DFT results

Ag2HgGeS2Te2 (space group Fmm2) | PBEsol | average volume per atom: 27 Å^3/atom
RbSrAs (space group P4/nmm) | PET-OMat-S (machine-learned potential) | average volume per atom: 41 Å^3/atom
Pt2Ni4Al3Ge3 (space group I4/mmm) | HSE06 | average volume per atom: 13 Å^3/atom
Ta2W2Cu (space group C2/m) | r2SCAN | average volume per atom: 16 Å^3/atom
Cd2Be4S5Se (space group R3m) | r²SCAN+D3(BJ) | average volume per atom: 18 Å^3/atom
GaB3Sb2As2 (space group Cm), +2% uniaxial strain along [010] | PET-OMAD-S (machine-learned potential) | average volume per atom: 18 Å^3/atom
Mg2Hg4Se5S (space group Cm) | r2SCAN | average volume per atom: 28 Å^3/atom
Cs2PbBr6 (space group Fm-3m) | PET-OMat-S+D3(BJ) (machine-learned potential) | average volume per atom: 37 Å^3/atom
AuPS2 (space group Pm) | rVV10 | average volume per atom: 23 Å^3/atom
InAlWO6 (space group P-31c), +3% biaxial strain in the (0001) plane | SCAN+rVV10 | average volume per atom: 11 Å^3/atom
Y2LiSb4 (space group P-4m2) | r2SCAN | average volume per atom: 26 Å^3/atom
ZnPb3Sn2Te6 (space group C2/m) | PBEsol | average volume per atom: 31 Å^3/atom
Ag2HgSiTe4 (space group I-42m) | vdW-DF-cx | average volume per atom: 31 Å^3/atom
Pd3Pt3Ag2 (space group C2/m) | PBEsol | average volume per atom: 15 Å^3/atom
LuWF6 (space group Fm-3m) | SevenNet-0 (machine-learned potential) | average volume per atom: 19 Å^3/atom
YGe2TaO8 (space group I-4m2) | PBEsol | average volume per atom: 12 Å^3/atom
stannite-type Cu2CdSiTe4 | SevenNet-l3i5+D3(BJ) (machine-learned potential) | average volume per atom: 27 Å^3/atom
Rb3TlCl4 (space group I4/mmm), +1.5% biaxial strain in the (100) plane | r2SCAN | average volume per atom: 36 Å^3/atom
MgCaS2 (space group R-3m) | r²SCAN-L | average volume per atom: 20 Å^3/atom
InGaO3 II | PET-OMat-S (machine-learned potential) | average volume per atom: 12 Å^3/atom; vs experimental value: volume 11.42 Å³/atom (diffraction)
ZnTl2SnAs4 (space group I-42m) | PBEsol | average volume per atom: 28 Å^3/atom
BeAl2Te3Se (space group P1), -3% uniaxial strain along [100] | r2SCAN | average volume per atom: 27 Å^3/atom
Cd4SSe2Te (space group R3m), +2% biaxial strain in the (10-10) plane | LDA | average volume per atom: 29 Å^3/atom
IrRhZnGa (space group F-43m), -1.5% biaxial strain in the (110) plane | r²SCAN+SOC | average volume per atom: 13 Å^3/atom
ordered In0.5Ga0.5Te (space group I4/mcm), -1.5% uniaxial strain along [100] | HSE06 | average volume per atom: 30 Å^3/atom
Sc2FeCuCo4C2 (space group I4/mmm), at 4 GPa | PBEsol | average volume per atom: 11 Å^3/atom
L10 NiPd (space group P4/mmm) | r2SCAN | average volume per atom: 13 Å^3/atom
CuAuZnGeS4 (space group I-4) | HSE06 | average volume per atom: 20 Å^3/atom
ZrPdNiGa (space group F-43m) | PBEsol | average volume per atom: 15 Å^3/atom
YIn (space group Cmcm) | HSE06 (remark: doubtful: it relaxed to a cell whose proportions differ from the given one's by over 8%) | average volume per atom: 28 Å^3/atom; vs experimental value: YIn (Pm-3m): volume 27.65 Å³/atom (diffraction)
FeC2N2S2 (space group C2/m), -1.5% uniaxial strain along [100] | rVV10 (remark: not the ground state) | average volume per atom: 16 Å^3/atom; vs experimental value: unstrained FeC2N2S2 (C2/m): volume 16.92 Å³/atom (10 K, diffraction)
ordered Sn0.2Si0.4Ge0.4 (space group Cm), at 1.5 GPa | rev-vdW-DF2 | average volume per atom: 24 Å^3/atom